Benchmark for Ag8TiS6 (Pna21)

Volume: lab: 19.98 Å³/atom (diffraction) | calculated: r²SCAN 20.16 Å³/atom; r²SCAN+rVV10 19.65 Å³/atom